crystal  symmetry  case  theory  volume [Å^3/atom]  experiment
trigonal Hf2Pt2S3Se5  P3m1  under 8 GPa pressure  rev-vdW-DF2  19.3  -
UNi2Ge2  I4/mmm  +2% biaxial strain in the (100) plane  PET-OMat-S (machine-learned potential)  16.3  unstrained UNi2Ge2 (I4/mmm): volume 15.96 Å³/atom (diffraction)
cubic HfFe2Al  Fm-3m  -  PET-OMat-S (machine-learned potential)  13.5  -
triclinic ordered CrSb0.25P1.75  P1  under 10 GPa pressure  MACE-MPA-0 (machine-learned potential)  12.9  -
Cu2ZnSnS4  I-4  -1.2% uniaxial strain along [110]  hybrid DFT (HSE06)  20.1  unstrained Cu2ZnSnS4 (I-4): volume 20.02 Å³/atom (293 K, diffraction)
rhombohedral MnRuIrGa  R3m  -  DFT-PBEsol  13.2  -
orthorhombic Pb2ZnTe3  Immm  -  r2SCAN+rVV10  30.4  -
tetragonal Ga4P3Bi  I-42m  -  PET-OMAD-S (machine-learned potential)  22.4  -